* SnRe3SbAs5 in Cmce: r2SCAN+rVV10 enthalpy of formation -0.07 eV per atom
* TeCl3F3 in R3m: r2SCAN+D4 enthalpy of formation -1.39 eV per atom
* PbSrI4 in P2/c: r2SCAN, of the electrons alone refractive index anisotropy (Δn) 0.103, refraction index 2.180
* Na2AlBS4 in C2/c: a symmetry test for piezoelectricity maximum energy harvesting figure of merit e31,f²/ε 0.0 GPa, hydrostatic piezoelectric coefficient d_h 0.0 pC/N, maximum shear-mode piezoelectric charge coefficient 0.0 pC/N, max. thickness-shear k² 0.0 %
* CaSiH in Cmcm: anisotropic Eliashberg theory in r2SCAN anisotropic Migdal–Eliashberg critical temperature T_c calculated with r²SCAN 2.7 K
* Cu3K3As2 in R-3m: r2SCAN+rVV10 crystal density 3.99 g/cm^3, formation energy with respect to competing phases -6 meV atom⁻¹, cohesive energy per atom 3.04 eV per atom
* TiCuS2 in R3m: r²SCAN volume per atom 16.4 Å^3/atom
* ThTe2 in P4/nmm: HSE calculated band gap 0.32 eV
* PdCaBN in P4/nmm: r²SCAN bandwidth of hyperbolic dispersion 0.52 eV, chroma 5, CIELAB L* 63, CIELAB a* 5, colour coordinate b* -2, lowest plasma energy ħω_p over all polarisations 0.81 eV
* NaSbTe2 in Cc, start: HSE06: G0W0@HSE06 with spin-orbit coupling calculated band gap 1.05 eV [lab value: NaSbTe2 (alloy, Fm-3m): band gap 0.47 eV]
* BiTlO2 in Pmm2: HSE volume per atom 22.3 Å^3/atom
* PtIrLi2 in Imm2: GGA-PBEsol lowest principal resistivity ρ_min at 300 K (phonon scattering only) 4.81 μΩ cm, electrical resistivity anisotropy ratio (max/min) 66.45, line resistivity at 8 nm linewidth and 300 K (square cross-section) 7.4 μΩ cm